DFT results

KLiMn3O6 (potassium lithium manganese oxide) (space group C2, monoclinic), at 12 gigapascals by AM05 => magnetic moment 0.27 μB/atom
Ag4VO4 (silver vanadium oxide) (space group I-4, tetragonal), ε_biax = -0.5% in the (100) plane by DFT (PBE) => calculated band gap 0.00 eV
Pb2ZrTiO6 (lead zirconium titanium oxide) (space group Pmm2, orthorhombic), +2% biaxial strain parallel to (010), zero out-of-plane strain by RPBE (remark: doubtful: it includes the strain energy of another functional's geometry) => energy relative to the unstrained cell -6.810 meV/atom
W3TiSi8 (tungsten titanium silicide) (space group Immm, orthorhombic) by PET-OMat-S (machine-learned potential) => volume 13.8 Å³/atom
Zr2NbSiO8 (space group Cmmm) by DFT (PBE) => density 5.194 g/cm³, mean distance to the nearest neighbour 1.918 Å, lattice constant a 6.636 Å, lattice constant b 6.657 Å, lattice constant c 6.244 Å, mean distance from the Nb site to its 6 nearest neighbours 2.066 Å
ordered InAs0.75Sb0.25 (space group Amm2, orthorhombic) by PET-MAD-S 1.6+D3(BJ) (machine-learned potential) => shear modulus (Hill average) 21.98 GPa, Young's modulus (Hill average) 57.97 GPa, Poisson's ratio (Hill average) 0.319, Vickers hardness (empirical estimate) 3.319 GPa, longitudinal speed of sound in a polycrystal 3.818 km/s, transverse speed of sound in a polycrystal 1.970 km/s
rutile SnO2 (space group P42/mnm), -1.2% biaxial strain in the (110) plane by DFT (PBE) => mean in-plane stress, positive in tension -5.511 GPa
Sr2NbTiO6 (strontium niobium titanium oxide) (space group P4/mmm, tetragonal) by MACE-MPA-0 (machine-learned potential) (remark: without LO-TO splitting) => highest zone-center phonon 562 cm-1
Ge3Si2C (space group P3m1) by revPBE => density of states within about 0.2 eV of the Fermi level 0.078 states/eV per atom
YSc2B2N5 (space group Immm, orthorhombic) by DFT (PBEsol) => density 4.356 g/cm³, mean distance to the nearest neighbour 1.913 Å, lattice constant a 2.865 Å, lattice constant b 4.641 Å, lattice constant c 15.51 Å, mean distance from the B site to its 6 nearest neighbours 2.122 Å
Mn4GaAlB4 (manganese gallium aluminum boride) (space group Cmmm, orthorhombic) by DFT (PBEsol) => lattice constant a 2.881 Å, lattice constant b 11.09 Å, lattice constant c 5.618 Å, density 6.656 g/cm³, mean distance to the nearest neighbour 1.998 Å, shortest distance from Mn to its first shell of neighbours 2.115 Å
Zr2NO (space group R-3m) by PW91 => calculated band gap 0.00 eV
Cd3WS6 (cadmium tungsten sulfide) (space group Fm-3m, cubic) by PET-OMAD-S (machine-learned potential) => volume 22.8 Å³/atom
Mo3ReS4Se4 (space group Pm, monoclinic) by r²SCAN+D3(BJ) => lattice constant a 5.599 Å, lattice constant b 3.223 Å, lattice constant c 12.71 Å, density 6.649 g/cm³, mean distance to the nearest neighbour 2.430 Å, β of the conventional cell 90.60 °
Cr3NaN (chromium sodium nitride) (space group P-4m2, tetragonal) by HSE03 => largest spin moment on one atom 2.930 μB
La2IrCuSb4 (space group P-4m2) by PBE+SOC => calculated band gap 0.00 eV
SnGeHfSiO8 (space group Imm2, orthorhombic) by r2SCAN meta-GGA => electron effective mass 0.33 m_e
In2GaAlP4 (indium gallium aluminum phosphide) (space group Cm, monoclinic), ε_biax = -3% in the (001) plane by DFT (PBEsol) (remark: doubtful) => mean electronic relative permittivity 10.19, long-wavelength refractive index (mean over directions) 3.191
CoSe (cobalt selenide) (space group P63/mmc, hexagonal) by DFT (PBEsol) => volume 13.9 Å³/atom [expt.: volume 15.12 Å³/atom (diffraction)]
ZrSn3S7Te (space group R3m, rhombohedral) by DFT (PBE) => density 4.296 g/cm³, mean distance to the nearest neighbour 2.629 Å, lattice constant a 7.681 Å, lattice constant c 18.14 Å, mean distance from the Zr site to its 6 nearest neighbours 2.599 Å
Ru-Co compound RuCo7 (space group P4/mmm, tetragonal) by DFT (PBEsol) => magnetic moment 1.16 μB/atom
layered alpha-LiAlO2, +1% strain along [0001], no Poisson relaxation by rigid-ion Morse (force field) => energy relative to the unstrained cell 0.665 meV/atom, uniaxial stress, positive in tension 2.653 GPa
InGaAl8As10 (indium gallium aluminum arsenide) (space group Cm, monoclinic) by DFT (PBEsol) (remark: doubtful: it includes the strain energy of another functional's geometry) => formation energy -0.38 eV/atom
Bi4P3Cl3 (space group C2/m, monoclinic) by PBE+D3(BJ) => shortest distance from P to its first shell of neighbours 2.312 Å, longest distance from P to its first shell of neighbours 2.883 Å